{"compound": "CoGaB2O6", "space_group": "R-3", "system": "neutral O vacancy, 40-atom cell", "method": "HSE06", "remark": "doubtful", "calculated widest gap near the Fermi level [eV]": 1.129}
{"compound": "PdPbF6", "space_group": "R-3", "system": "O substituting for F, 1 in 24", "method": "RS-DDH", "remark": "doubtful", "calculated widest gap near the Fermi level [eV]": 3.093}
{"compound": "In3Ga4AlN8", "space_group": "Pm", "system": "neutral In_{i}, periodic cell with 32 atoms", "method": "r²SCAN", "calculated widest gap near the Fermi level [eV]": 1.105, "calculated gap between filled and empty levels [eV]": 0.000}
{"compound": "RbLaMo2O8", "space_group": "P4/nnc", "system": "Ca substituting for Rb, 1 in 4", "method": "HSE06", "calculated widest gap near the Fermi level [eV]": 4.670, "calculated gap between filled and empty levels [eV]": 0.000}
{"compound": "MgHg3Zn2S6", "space_group": "Cm", "system": "Se_{S} (next to 2 Hg and 2 Zn), substitution level 1/18", "method": "HISS", "calculated widest gap near the Fermi level [eV]": 2.148, "calculated gap between filled and empty levels [eV]": 2.148}
{"compound": "LiVN2", "space_group": "I-42d", "system": "Sn substituting for V, 1 in 10", "method": "DD-RSH-CAM", "remark": "doubtful: the k-mesh, or the interpolation on it, may be too coarse", "calculated widest gap near the Fermi level [eV]": 2.152, "calculated gap between filled and empty levels [eV]": 0.286}
{"compound": "moissanite-6H (SiC)", "system": "S_{C} (site 1 of 3), substitution level 1/24", "method": "HSE06", "remark": "doubtful: the cell, or its vacuum, may be too small for this result", "calculated widest gap near the Fermi level [eV]": 0.779, "observed": "undoped SiC (6H, P63mc): band gap = 2.86 eV (298 K, indirect)"}
{"compound": "Na2LiIrCl6", "space_group": "R3", "method": "r2SCAN+D3(BJ)-ATM", "calculated widest gap near the Fermi level [eV]": 2.640, "calculated gap between filled and empty levels [eV]": 2.640}
{"compound": "Fr2PdSe2", "space_group": "Immm", "system": "neutral Pd interstitial, 40-atom cell", "method": "GGA-PBEsol", "calculated widest gap near the Fermi level [eV]": 0.657, "calculated gap between filled and empty levels [eV]": 0.657}
{"compound": "LiPbBr3", "space_group": "P21/m", "system": "Zn_{Li}, substitution level 1/6", "method": "GGA-PBEsol", "remark": "doubtful: it relaxed to a cell whose proportions differ from the given one's by over 8%", "calculated widest gap near the Fermi level [eV]": 2.879, "calculated gap between filled and empty levels [eV]": 0.000}
{"compound": "TlSe-type InGaTe2", "space_group": "I4/mcm", "system": "Au substituting for In, 25% Au", "method": "HSE06", "calculated widest gap near the Fermi level [eV]": 0.232, "calculated gap between filled and empty levels [eV]": 0.232}
{"compound": "Be2Sn2PAs3", "space_group": "C2", "system": "Pb_{Sn}, dopant: Pb, 25%", "method": "HISS", "calculated widest gap near the Fermi level [eV]": 1.119, "calculated gap between filled and empty levels [eV]": 1.119}
{"compound": "Chevrel-phase Mo3S4", "system": "O_{S} (4-fold site), substitution level 1/16", "method": "r²SCAN", "calculated widest gap near the Fermi level [eV]": 0.558, "calculated gap between filled and empty levels [eV]": 0.000, "observed": "undoped Mo3S4 (Mo6PbS8 type, R-3): band gap = 0 eV (a metal, no gap)"}
{"compound": "wolframite InNbO4", "system": "P_{O} (next to 1 Nb), substitution level 1/16", "method": "DD-RSH-CAM", "calculated widest gap near the Fermi level [eV]": 2.835, "calculated gap between filled and empty levels [eV]": 2.835, "net spin moment of the cell [μB]": 1, "largest spin moment on one atom [μB]": 0.502}
{"compound": "WMoSSe3", "system": "ultrathin sheet", "method": "HSE06", "calculated widest gap near the Fermi level [eV]": 2.196, "calculated gap between filled and empty levels [eV]": 2.196}
{"compound": "NaHClBr", "space_group": "Cm", "system": "S substituting for Br, 1 in 9", "method": "HSE06", "calculated widest gap near the Fermi level [eV]": 3.470, "calculated gap between filled and empty levels [eV]": 2.330, "net spin moment of the cell [μB]": 1, "largest spin moment on one atom [μB]": 0.510}
{"compound": "BiAlB2O6", "space_group": "C2", "method": "HSE06", "calculated widest gap near the Fermi level [eV]": 5.638, "calculated gap between filled and empty levels [eV]": 5.638}
{"compound": "chalcopyrite CuAlS2", "system": "Hg_{Cu}, dopant: Hg, 6.25%", "method": "DD-RSH-CAM", "calculated widest gap near the Fermi level [eV]": 2.305, "calculated gap between filled and empty levels [eV]": 0.944, "net spin moment of the cell [μB]": 1, "largest spin moment on one atom [μB]": 0.257, "observed": "undoped CuAlS2 (I-42d): band gap = 3.45 eV"}
{"compound": "Hf2Zr2S3Se5", "space_group": "Pm", "system": "Ti_{Zr} (next to 1 S and 5 Se), substitution level 1/4", "method": "DD-RSH-CAM", "calculated widest gap near the Fermi level [eV]": 1.113, "calculated gap between filled and empty levels [eV]": 1.113}
{"compound": "BeCdGeO4", "space_group": "I-4", "system": "Pb_{Ge}, substitution level 1/5", "method": "HSE06", "calculated widest gap near the Fermi level [eV]": 3.400, "calculated gap between filled and empty levels [eV]": 3.400}
{"compound": "TiS3", "space_group": "P21/m", "system": "Lu_{Ti}, substitution level 1/8", "method": "HSE06+D3(BJ)", "calculated widest gap near the Fermi level [eV]": 1.086, "calculated gap between filled and empty levels [eV]": 0.000, "observed": "undoped TiS3 (P21/m): band gap = 1.3 eV"}
{"compound": "Li8PtO6", "space_group": "R-3", "system": "Mn_{Li} (12-fold site), dopant: Mn, 12.5%", "method": "GGA-PBEsol", "calculated widest gap near the Fermi level [eV]": 1.339, "calculated gap between filled and empty levels [eV]": 1.339}
{"compound": "InGaN2", "space_group": "P-4m2", "method": "GW (G₀W₀@r2SCAN)", "calculated widest gap near the Fermi level [eV]": 1.055, "calculated gap between filled and empty levels [eV]": 1.055, "observed": "In0.5Ga0.5N (alloy, wurtzite, P63mc): band gap = 1.75 eV (film, 295 K, optical absorption)"}
{"compound": "LaMoO4F", "space_group": "C2/m", "system": "P_{O} (site 1 of 3), substitution level 1/16", "method": "PBEsol0", "remark": "doubtful", "calculated widest gap near the Fermi level [eV]": 2.267}
{"compound": "Na2Ga2GeSe6", "space_group": "Fdd2", "method": "GGA-PBEsol", "calculated widest gap near the Fermi level [eV]": 1.781, "calculated gap between filled and empty levels [eV]": 1.781}
{"compound": "CsSrF3", "space_group": "P4/mbm", "method": "HISS", "calculated widest gap near the Fermi level [eV]": 9.501, "calculated gap between filled and empty levels [eV]": 9.501}
{"compound": "ZnSe", "space_group": "Cm", "system": "Cu_{Zn} (site 3 of 6), substitution level 1/18", "method": "DD-RSH-CAM", "calculated widest gap near the Fermi level [eV]": 2.293, "calculated gap between filled and empty levels [eV]": 0.000, "observed": "undoped ZnSe (F-43m): band gap = 2.6 eV (0 K)"}
{"compound": "BaCu2O2", "space_group": "I41/amd", "system": "Re substituting for Cu, 1 in 12", "method": "GGA-PBEsol", "remark": "doubtful: it relaxed to a cell whose proportions differ from the given one's by over 8%", "calculated widest gap near the Fermi level [eV]": 0.341, "calculated gap between filled and empty levels [eV]": 0.341}
{"compound": "YWN3", "space_group": "P21/m", "system": "Hf_{Y}, substitution level 1/8", "method": "HSE06", "remark": "doubtful: the k-mesh, or the interpolation on it, may be too coarse", "calculated widest gap near the Fermi level [eV]": 2.156}
{"compound": "Mg2Zn4SeTe5", "space_group": "P3m1", "system": "neutral Zn_{Mg} (site 1 of 2), periodic cell with 36 atoms", "method": "HSE06", "calculated widest gap near the Fermi level [eV]": 1.759, "calculated gap between filled and empty levels [eV]": 1.759}
{"compound": "CsAsH2", "space_group": "Cm", "system": "neutral Cs vacancy, 48-atom cell", "method": "r²SCAN", "remark": "doubtful: the moment doesn't fit the electron count, so bands are partly filled on this k-mesh", "calculated widest gap near the Fermi level [eV]": 2.206, "calculated gap between filled and empty levels [eV]": 0.000}
{"compound": "AgPS", "space_group": "Pnma", "system": "Te_{S}, substitution level 1/8", "method": "M06-SX", "calculated widest gap near the Fermi level [eV]": 0.639, "calculated gap between filled and empty levels [eV]": 0.639}